VPt6Pd (P4/mmm) | HSE06 | volume per atom: 15 Å3/atom
Ag3 Au1 In8 (Ibam, orthorhombic) | r2SCAN | volume per atom: 22 Å3/atom
As1 Ba1 Ge1 P1 (I212121, orthorhombic) | PBEsol | volume per atom: 26 Å3/atom
Br4 Cs1 Cu2 Li1 (I222, orthorhombic) | PBEsol | volume per atom: 31 Å3/atom
Ge2 Rh4 Y1 (P42/mnm, tetragonal) | r2SCAN | volume per atom: 16 Å3/atom
Mg1 Te1 (Fm-3m, cubic) | PBEsol | volume per atom: 26 Å3/atom; vs lab value: Mg1 Te1 (P63mc): volume = 32.42 Å³/atom (diffraction)
Cd4 Mg1 S2 Se4 Zn1 (Cm, monoclinic) | HSE06 | volume per atom: 26 Å3/atom
SrCo2Sb2 (I4/mmm) | r2SCAN | volume per atom: 21 Å3/atom
ZnHg2SeTe2 (C2) | PBEsol (remark: doubtful: it relaxed to a cell whose proportions differ from the given one's by over 8%) | volume per atom: 27 Å3/atom
Cs4 O4 Ru1 (I4/m, tetragonal) | HSE06 (remark: not the ground state) | volume per atom: 25 Å3/atom
Hf1 Pt1 Si1 (Pnma, orthorhombic) | LDA | volume per atom: 15 Å3/atom; vs lab value: volume = 15.91 Å³/atom (diffraction)
Co1 Cu6 Ni3 Pt2 (Cm, monoclinic) | PBEsol | volume per atom: 12 Å3/atom
SnGe3Se3Te (Cm) | MACE-MPA-0 (machine-learned potential) | volume per atom: 26 Å3/atom
Ag3 Bi2 Sc1 (C2/m, monoclinic) | PET-MAD-S 1.6 (machine-learned potential) | volume per atom: 23 Å3/atom
Al2 Cu2 Ni1 (Cm, monoclinic) | EAM (force field) | volume per atom: 14 Å3/atom
Br4 Cl2 K1 Mg1 Sb1 (C2, monoclinic) | WC | volume per atom: 33 Å3/atom